compound, symmetry, system, theory, computed bandgap [eV], observed
plattnerite (PbO2), -, at p = 1.5 GPa, LAK, 0.00, "PbO2 (β, P42/mnm) at ambient pressure: optical gap 1.7 eV"
Ga2AlN3, P3m1, -, HSE06@PBE, 3.63, "Ga2AlN3 (alloy, P63mc): band gap 4.09 eV (film, photoluminescence peak)"
PbSb2O6, "P-31m, trigonal", -, DFT (LDA), 1.88, "band gap 3.54 eV (powder, UV-vis diffuse reflectance)"
w-BN, "P63mc, hexagonal", +2% equibiaxial strain in (10-10), GW (G₀W₀@PBE), 6.71, "unstrained BN (hexagonal, P63/mmc): band gap 5.97 eV (single crystal)"